GeNb₂SiSb₂ (No. 115) by PET-OMat-S (machine-learned potential) → atomic volume 19 Å³/atom
MgYNO (P4/mmm) by hybrid DFT (HSE06) → atomic volume 13 Å³/atom
PtLaGe (No. 109) by DFT-PBEsol → atomic volume 22 Å³/atom
NaMnO₂ (sodium manganese dioxide) (No. 13) by HISS → atomic volume 11 Å³/atom; vs measured: NaMnO2 (C2/m): volume 10.70 Å³/atom (diffraction)
In₂PBi (No. 122) by DFT (r2SCAN) → atomic volume 31 Å³/atom
SnSrS₂ (No. 6) by WC → atomic volume 26 Å³/atom
Rb₃Cs₃H₃BrCl₂ (No. 8) by PET-MAD-S 1.6 (machine-learned potential) → atomic volume 35 Å³/atom
B₅P₃Sb₂ (No. 160) by hybrid DFT (HSE06) → atomic volume 14 Å³/atom
AgIn3Sb2Te2 (P-4m2) by BLYP → atomic volume 39 Å³/atom
SrSiO₃ (strontium metasilicate) (No. 221), pressurized to 10 GPa by BLYP → atomic volume 10 Å³/atom; vs measured: SrSiO3 (C2/c) at ambient pressure: volume 14.87 Å³/atom (293 K, diffraction)
Sr₄As₂ClBr (No. 10), (100) in-plane biaxial strain of +2% by DFT (r2SCAN) → atomic volume 33 Å³/atom
PbCdP₂ (No. 122) by BEEF-vdW → atomic volume 28 Å³/atom